orthorhombic SiP, at the r2SCAN+rVV10 geometry / QSGW with the vertex / calculated smallest direct gap 2.28 eV; vs observed: band gap 1.71 eV
CsMnBr3 in P63/mmc / HSE06 (remark: in its own antiferromagnetic order) / net magnetization 0.00 μ_B/atom
rock-salt TaC in Fm-3m / r2SCAN / unit cell dimension a 4.465 Å; vs observed: a = 4.455 Å
zinc-blende AlAs in F-43m / optB86b-vdW / unit cell dimension a 5.697 Å; vs observed: a = 5.661 Å (zincblende, 298 K)
Cr2AlC MAX phase in P63/mmc / optB88-vdW (remark: in its own antiferromagnetic order) / net magnetization 0.00 μ_B/atom
brunogeierite (Fe2GeO4) / r²SCAN0 / local spin moment on Fe 3.53 Bohr magnetons; vs observed: ordered moment 4.05 μB (for Fe, 1.8 K, neutron powder diffraction)
Cs2CdGe3Se8 in P212121 / rev-vdW-DF2 / formation enthalpy -0.62 eV per atom
KGaSnSe4 in I222 / BEEF-vdW / formation enthalpy -0.73 eV per atom